Simulation summary

According to MACE-MPA-0 (machine-learned potential), Sb substituting for Bi in Ba2BiTaO6 [R-3] (1 in 4) has an energy of substitution of 0.09 eV.
According to r²SCAN+D3(BJ), a neutral Zr-on-Hf antisite (next to 4 S) in Hf3ZrS7Te [Pm] (24-atom cell, from the pure elements) has a formation enthalpy of -0.04 eV.
At the r²SCAN+rVV10 level, Ti8Al2C3NO2 [Cm, no. 8] (remark: doubtful: it includes the strain energy of another functional's geometry) shows a formation energy referenced to the P-6m2 phases of Ti4AlC2O and Ti4AlN2O of -15.71 meV/atom.
According to r²SCAN, the TlTaSe3 (001) surface [Pnma, no. 62] (d_slab = 22.1 Å) has a specific surface energy of 0.13 J/m².
According to BLYP, Sc3NiAu2 [P-3m1, no. 164] (remark: doubtful: it includes the strain energy of another functional's geometry) has a formation energy of -0.73 eV/atom.
At the HSE level, Hg substituting for In in InSeS [P21/c] (1 in 8) shows a calculated maximum bandgap in the neighbourhood of the Fermi energy of 1.564 eV and a calculated electronic gap between occupied and empty levels of 0.000 eV.
According to r²SCAN, a neutral missing Ga atom (VGa) (14-fold site) in CaNi4Ga8 [C2/m, no. 12] (26 atoms per supercell) has an electronic density of states near the Fermi level (within about 0.4 eV) of 0.388 states/eV per atom.
At the GGA-PBEsol level, Ta16Ru2C9 [C2/m, no. 12] (middle dopant–dopant configuration) (remark: doubtful) shows a binding energy Eb of the defect pair (negative for attraction) of -0.127 eV.
According to HSE, the MgZnSi2O6 (001) surface [C2/c, no. 15] (d_slab = 9.9 Å) has a mean nearest-neighbour distance of 1.677 Å, a height difference between the highest and lowest nuclei in the film of 8.723 Å and a shortest interatomic distance of 1.547 Å.
According to r²SCAN, the gadolinium monosilicide (010) surface [Pnma, no. 62] (d_slab = 7.7 Å) has a WF of 3.28 eV.
At the PET-OMat-S (machine-learned potential) level, a neutral In vacancy (site 2 of 2) in RbYIn2I6 [R3] (30-atom cell, from the pure elements) shows a formation enthalpy of 0.68 eV.
According to PET-MAD-S 1.6+D3(BJ) (machine-learned potential), MgCd3SeTe3 [Cm] has a volume per atom of 32.6 A^3/atom.
According to HLE16, a Ni-for-Si substitution (NiSi) in wurtz-stannite MgCu2SiS4 (1 out of 4) (remark: doubtful: the moment doesn't fit the electron count, so bands are partly filled on this k-mesh) has a total spin magnetic moment of the cell of 2.378 μ_B and a maximum local spin moment of 1.133 μ_B.
At the HSEsol level, the ScAlTa2O8 (100) surface [Cmmm, no. 65] (d_slab = 9.7 Å) shows a calculated electronic band gap of 1.51 eV.
At the PET-MAD-S 1.6 (machine-learned potential) level, the SrMgPd2 (10-10) surface [R-3m, no. 166] (d_slab = 7.8 Å) shows a specific surface energy of 1.03 J/m².
According to HSE, Sr2CoTaO6 [Fm-3m] (remark: doubtful: the cells may be in different spin or electronic states, so their differences needn't come from the stated change) has a calculated electronic gap between occupied and empty levels of 3.971 eV.
At the HSE level, the BaCa3Ge2 (110) surface [Pmc21, no. 26] (d_slab = 4.3 Å) (remark: doubtful: the gap is so narrow that the bands may be crossed or inverted) shows a calculated electronic band gap of 0.14 eV.
According to r²SCAN+rVV10, Ge2SnCl8 [C2/m, no. 12] has a ρ_calc of 3.101 g/cc, a mean nearest-neighbour distance of 2.405 Å, an a-axis length of 11.56 Å, a lattice parameter b of 8.645 Å, a c-axis lattice parameter of 6.186 Å and a lattice angle β of the conventional cell of 108.4 degrees.
At the GGA-PBEsol level, the (100) surface of HoAu2 [I4/mmm] (3.7 Å film) (remark: doubtful) shows an electronic density of states near the Fermi level (within about 0.2 eV) of 1.369 states/eV per atom.
At the vdW-DF-cx level, a thin (10-10)-oriented layer of RhIn2 (thickness ~13 Å, Ga replacing the outermost In atoms) shows a WF of 4.56 eV.
According to MS1, the KAg2SbSe4 (100) surface [I-42m, no. 121] (d_slab = 17.5 Å) (remark: doubtful: it includes the strain energy of another functional's geometry) has a specific surface energy of 0.10 J/m².
At the r²SCAN level, Zr6IrSb2 [P-62m, no. 189] shows a formation energy of -0.79 eV/atom.
At the r²SCAN level, Cs2AlHF4 [P4/mmm, no. 123] shows an effective mass of electrons of 0.86 m0.
At the HSE level, a Nb-for-Sb substitution (NbSb) in SnSb2Te4 [R-3m, no. 166] (1 out of 8) shows a calculated electronic gap between occupied and empty levels of 0.000 eV, a total spin magnetic moment of the cell of 2 μ_B and a maximum local spin moment of 1.572 μ_B.
At the HSE12s level, the LaTiGe (100) surface [P4/nmm, no. 129] (d_slab = 8.2 Å) (remark: doubtful: it includes the strain energy of another functional's geometry) shows a specific surface energy of 1.23 J/m².
At the r²SCAN level, a neutral missing Pt atom (VPt) (next to 4 Nb and 8 Pt) in NbPt5Pd2 [I4/mmm, no. 139] (relative to the pure elements, supercell of 32 atoms) shows a formation enthalpy of 1.10 eV.
At the GGA-PBEsol level, a (100) film of Cd2HgTe3 (about 14 Å thick ({11-20} on the underlying hexagonal axes), with Se for the outermost Te) shows a calculated electronic band gap of 0.85 eV.
At the WC level, an isolated sheet of NbCr2Se6 shows an electronic density of states near the Fermi level (within about 0.4 eV) of 0.530 states/eV per atom, a spin polarisation near the Fermi level of 36.17 % and a maximum local spin moment of 2.232 μ_B.
According to HSE, the (010) surface of MgZn4O5 [Immm] (8.5 Å film) has a calculated Eg (direct) of 2.838 eV. Experiment gives Zn0.8Mg0.2O (alloy, Fm-3m) a smallest direct gap of 4.73 eV (film, abstract says band gap).
At the DFT-LDA level, the MgNiN (110) surface [P4/mmm, no. 123] (d_slab = 6.6 Å) shows a WF of 4.26 eV.
According to rVV10, arsenic [P-3m1, no. 164] has an electronic density of states near the Fermi level (within about 0.4 eV) of 0.137 states/eV per atom.
At the r²SCAN level, the Sr2Au3Ag (010) surface [Cm, no. 8] (d_slab = 4.7 Å) shows a mean nearest-neighbour distance of 2.921 Å, a height difference between the highest and lowest nuclei in the film of 2.950 Å and a shortest interatomic distance of 2.808 Å.